Calculated properties

Formula; Symmetry; System; Theory; Result; measured
Cu2RbP; R-3m; -; DFT-HSE06; volume per atom 27.5 Å^3/atom; -
FeMnF4; I4_1md; -; r2SCAN+rVV10; magnetization M 0.00 μB/atom; -
Sr3Tc2O5(OH)4; C2; -; r2SCAN+rVV10; magnetization M 0.00 μB/atom; -
PaYRa2O6; C2/m; -; DFT-r2SCAN; volume per atom 17.3 Å^3/atom; -
NbNaSe2; P6_3/mmc; compare: elements; DFT-PBE; "equilibrium volume V0 (GGA-PBE) 20.75 Å^3/atom; formation energy (DFT-PBE) -1.021 eV/atom"; volume 20.10 Å³/atom (diffraction)
CrBe2SrN4; P31c; -; DFT-r2SCAN; volume per atom 12.0 Å^3/atom; -
Sr12(O2)13; P-1; -; DFT-r2SCAN; volume per atom 14.8 Å^3/atom; -
NaCoP; P4/nmm; -; DFT-r2SCAN; bulk modulus 62 GPa; -
CrCuSrF7; C2/c; -; DFT-r2SCAN; energy relative to competing phases 40 meV atom⁻¹; -
CuPbF3; P6_3; -; r2SCAN+rVV10; volume per atom 14.5 Å^3/atom; -
Eu2H3Cl; P-3m1; -; DFT-r2SCAN; volume per atom 15.8 Å^3/atom; -
Ga6Np; I4/mcm; -; DFT-r2SCAN; volume per atom 19.3 Å^3/atom; -
CsP3O8; P1; -; DFT-r2SCAN; volume per atom 18.2 Å^3/atom; -
Be5MnP4; I-4; -; r2SCAN+rVV10; volume per atom 13.7 Å^3/atom; -
Bi3CuSm5; P6_3/mcm; -; DFT-PBEsol; Hubbard-I promotion energy of an f electron into empty conduction states 5.2 eV; -
Fe2OBr4; P1; -; DFT-PBE; theoretical direct gap Eg^dir 0.73 eV; -